Computed values

Task: estimate the r2SCANh result for monoclinic tetrathiafulvalene (C₆H₄S₄) ((001) in-plane biaxial strain of +1.5%).
Answer: calculated band gap 2.17 eV

Task: estimate the HSE06 result for Ga₂O₆ScY [No. 147].
Answer: calculated band gap 4.64 eV

Q: What does optPBE-vdW give for BaCa2Cu2Si2 [R-3m]?
A: The calculated band gap is 0.00 eV.

Q: What does PBEsol+SOC give for BrLaNiO₆ [No. 149] (at the lattice parameters of LaNiO₆I)?
A: The calculated band gap is 0.68 eV.

Task: estimate the r2SCAN result for magnesium cyanamide (MgCN₂) [No. 166].
Answer: calculated band gap 4.29 eV

Q: What does LDA give for BaMnCO3F2 [P63/m] (spins alternating (0001) planes)?
A: The calculated band gap is 1.92 eV.

Q: What does r2SCAN give for AlGaS₃ [No. 25]?
A: The calculated band gap is 2.24 eV.

Q: What does PBEsol+DMFT give for CuLu₂O₄ [No. 139] (at the lattice parameters of La₂CuO₄)?
A: The calculated band gap is 0.00 eV.

Task: estimate the MS-B86bl result for ZrPd2NiSi4 [Pm] (+0.75% biaxial strain in the (100) plane).
Answer: calculated band gap 0.00 eV

Task: estimate the PBEsol+SOC result for EuSb₂Zn₂ [No. 164].
Answer: calculated band gap 0.00 eV
As measured, it has a band gap of 0.45 eV (295 K).

Q: What does r2SCAN give for niobium phosphide (NbP) [No. 62]?
A: The calculated band gap is 0.00 eV.
As measured, NbP (non-centrosymmetric tetragonal, I41md) has a band gap of 0 eV (metallic, no gap).

Q: What does optB88-vdW give for Al₃MoTi₂ [No. 65]?
A: The calculated band gap is 0.00 eV.

Task: estimate the r2SCAN result for BeMg₂SeTe₂ [No. 8].
Answer: calculated band gap 2.18 eV

Q: What does HSE06+D3 give for C₄Cl₄S₃ [No. 2] ((001) in-plane biaxial strain of -1.5%)?
A: The calculated band gap is 3.21 eV.

Task: estimate the MS0 result for IrSe₄Sn [No. 10].
Answer: calculated band gap 0.00 eV

Task: estimate the r2SCAN result for AgBaLuS₃ [No. 63] ((001) in-plane biaxial strain of +1%).
Answer: calculated band gap 1.98 eV

Q: What does PBEsol give for Ca2PdIrIn [Pnma]?
A: The calculated band gap is 0.00 eV.

Task: estimate the r2SCANh result for β-tungsten(VI) oxide [No. 60] (at a pressure of 8 GPa).
Answer: calculated band gap 2.79 eV
As measured, WO3 (monoclinic) at ambient pressure has a band gap of 2.6 eV (approximate value).

Q: What does optB88-vdW give for Ga₅Mn₂Ti [No. 139]?
A: The calculated band gap is 0.00 eV.

Task: estimate the HSEsol result for Au₃Cu₂ [No. 164].
Answer: calculated band gap 0.00 eV

Q: What does HSE06 give for stannite-type copper zinc silicon sulfide?
A: The calculated band gap is 2.58 eV.
Measurements on Cu2ZnSiS4 (orthorhombic, wurtzite-derived, Pmn21) find a band gap of 3.04 eV.

Q: What does HSEsol give for SSnU [No. 129]?
A: The calculated band gap is 0.00 eV.

Task: estimate the DD-r2SCANH result for lithium cyanide (LiCN) [No. 59].
Answer: calculated band gap 7.62 eV

Task: estimate the HSE06 result for NbMoTe4 [P-3m1] (+2% biaxial strain in the (0001) plane, other dimensions held).
Answer: calculated band gap 0.00 eV